1. Fe3 Mg1 Se4 (P-4m2), FM: rev-vdW-DF2 net magnetization 0.48 μ_B/atom
2. Ni1 Ti2 (Fm-3m), at the lattice parameters of NiCu₂: DFT (PBEsol) net magnetization 0.00 μ_B/atom
3. TaCrN2 (P4/mmm), +1.5% biaxial strain in the (001) plane: hybrid DFT (HSE06) net magnetization 0.72 μ_B/atom
4. MnCo2Ga (Fm-3m), on the lattice of MnCo2Sb: DFT (PBE) net magnetization 1.12 μ_B/atom [measured: unstrained MnCo2Ga (L21 full Heusler (Cu2MnAl type), Fm-3m): saturation moment per atom 1.012 μB (magnetometry)]